DFT results

B2 ScMg, -0.8% uniaxial strain parallel to [110] by DFT-r2SCAN => DOS within ~0.2 eV of EF 1.066 states/eV per atom, mean Fermi speed 3.681 10⁵ m/s, strain energy 0.347 meV/atom, σ_uniaxial (tensile > 0) -0.589 GPa
silicon carbide (space group No. 187), +2% [1-100] uniaxial strain, lateral dimensions fixed by rev-vdW-DF2 => me* 0.37 m_0; vs experiment: unstrained SiC (6H, P63mc): electron mass = 0.69 m_e
AlLi5N2Te (space group No. 123) by DFT (LDA) => cell volume per atom 14.4 Å3/atom
Zn3MgO4 (space group No. 156), -1.6% uniaxial strain parallel to [1-100] by rigid-ion Morse (force field) => strain energy 0.915 meV/atom, σ_uniaxial (tensile > 0) -1.539 GPa
antifluorite magnesium stannide (space group No. 225) by PBE+D3(BJ) => cell volume per atom 25.2 Å3/atom; vs experiment: volume = 25.80 Å³/atom (diffraction)
BaSi6N8 (space group No. 44), +1% equibiaxial strain in (100) by DFT-PBE => theoretical band gap 3.23 eV
Na5In3O4 (space group No. 8) by DFT-PBEsol => DOS within ~0.4 eV of EF 0.191 states/eV per atom
CoRu7 (space group No. 38), +0.5% uniaxial strain parallel to [001] by PET-OMat-S (machine-learned potential) => strain energy 0.475 meV/atom, σ_uniaxial (tensile > 0) 2.165 GPa
Au3Cu3Sn2 (space group P-6m2) by revTPSS => DOS within ~0.2 eV of EF 0.272 states/eV per atom
SnPbBa6O2 (space group No. 123) by SCAN (remark: doubtful: it includes the strain energy of another functional's geometry) => formation enthalpy -1.56 eV per atom
HfWO4 (space group No. 65), -2.4% equibiaxial strain in (001) by DFT (LDA) => theoretical band gap 0.00 eV
Ga2InP3 (space group No. 44), external pressure of 8 GPa by DFT-PBEsol => lowest zone-centre optic mode frequency (negative when imaginary) 64.30 cm⁻¹, average ε∞ 10.32, isotropically averaged refractive index n(λ → ∞) 3.212